DFT results

Compound; Symmetry; System; Functional; Remark; Result; measured
zinc blende boron monophosphide; F-43m; (001)-plane biaxial strain: +0.75%; GFN1-xTB (tight binding); without LO-TO splitting; highest zone-center phonon frequency 775 cm⁻¹; unstrained BP (zinc blende, F-43m): highest zone-centre phonon = 794 cm⁻¹ (300 K, Raman scattering)
Cd4SSeTe2; P3m1; -; PET-OMAD-S (machine-learned potential); -; formation energy -0.5 eV per atom; -
Bi2SeTe2; R3m; -; DFT (LDA); -; volume 31 Å³ per atom; -
Ta3Ba2NaO10; P4/mmm; -; SevenNet-l3i5+D3(BJ) (machine-learned potential); doubtful: the cell is unstable against strain in DFT; "elastic constant C11 272.7 GPa; elastic constant C12 42.19 GPa; elastic constant C13 69.49 GPa; elastic constant C33 98.09 GPa; elastic constant C44 -440.7 GPa"; -